Experimentally, Ca3WO6 (P21/c) has a band gap of 3.6 eV (powder, diffuse reflectance).
Q: What does G0W0 with spin-orbit coupling give for Ca3WO6 [P21/c]?
A: The theoretical band gap is 5.23 eV.

Q: What does r2SCAN give for Mg7CdZn56O64 [No. 8]?
A: The density is 5.43 g/cm³, the energy relative to the most stable decomposition products is 14 meV/atom and the cohesive energy of the solid is 3.93 eV/atom.

Q: What does r2SCAN give for the (10-14) surface of Sc17TiB36 [R-3m]?
A: The γ_surf is 3.06 J/m².

Task: estimate the r2SCAN+rVV10 result for Ba3Pb2S7 [No. 14].
Answer: G 14 GPa and modulus of elasticity 37 GPa